First-principles data

InGaAl2N4 (No. 111); LDA; volume: 11.5 Å³/atom
rocksalt gallium nitride, +3% (110) biaxial strain; PET-OMat-S (machine-learned potential) (remark: without LO-TO splitting); highest zone-center phonon: 182 cm-1 [experimental value: unstrained GaN (F-43m): highest zone-centre phonon 552 cm⁻¹]
CsCl-type calcium oxide; GGA-PBEsol; volume: 12.1 Å³/atom [experimental value: CaO (Fm-3m): volume 13.92 Å³/atom (300 K, diffraction)]
K4OCl2 (I4/mmm); N12; shear modulus (Hill average): 10.31 GPa; Young's modulus (Hill average): 25.67 GPa; elastic constant C11: 38.94 GPa; elastic constant C12: 4.27 GPa; elastic constant C13: 7.98 GPa
LiAg2Si (No. 225); GGA-PBEsol; lowest optical phonon at the zone centre (negative if imaginary): 105.0 cm⁻¹
TaW3N4 (No. 35); GGA-PBEsol; elastic Debye temperature: 532.2 K
Rb2K3AgO2Te (Pmm2), +3% biaxial strain in the (100) plane; r²SCAN+D4; lowest optical phonon at the zone centre (negative if imaginary): 47.42 cm⁻¹; mean electronic relative permittivity: 3.191; long-wavelength refractive index (mean over directions): 1.786
titanium orthosilicate (No. 119); GGA-PBEsol; lowest optical phonon at the zone centre (negative if imaginary): 248.1 cm⁻¹; mean electronic relative permittivity: 5.022; long-wavelength refractive index (mean over directions): 2.241; birefringence (extraordinary less ordinary index): 0.067
calcium peroxide (No. 33), ε_biax = -3% in the (001) plane, all other strains zero; GGA-PBEsol; energy relative to the unstrained cell: 16.64 meV/atom; mean in-plane stress, positive in tension: -7.701 GPa
Si2CGe (Fmm2), -2.4% uniaxial strain along [001], other dimensions held; GGA-PBEsol (remark: without LO-TO splitting); highest zone-center phonon: 703 cm-1
InCdF3 (No. 221); PET-MAD-S 1.6 (machine-learned potential); formation energy: -2.16 eV/atom
InGaPAs (No. 160), -3% (0001) biaxial strain; GGA-PBEsol; volume: 23.0 Å³/atom
Cs2SeF2Cl4 (No. 139); r²SCAN; mean electronic relative permittivity: 2.881; long-wavelength refractive index (mean over directions): 1.697; birefringence (extraordinary less ordinary index): -0.202
Pd2AuCu2 (C2/m); rev-vdW-DF2; density of states within about 0.4 eV of the Fermi level: 0.489 states/eV per atom
La2RuAlO6 (No. 148); GGA-PBEsol; elastic constant C13: 150.2 GPa; elastic constant C33: 274.5 GPa; elastic constant C44: 69.06 GPa; largest spin moment on one atom: 0.603 μB; Poisson's ratio (Hill average): 0.361; longitudinal speed of sound in a polycrystal: 6.220 km/s
delafossite copper gallium oxide (No. 166); mBEEF; calculated smallest direct gap: 2.184 eV [experimental value: CuGaO2 (Pna21): band gap 1.47 eV (powder, diffuse reflectance absorption edge)]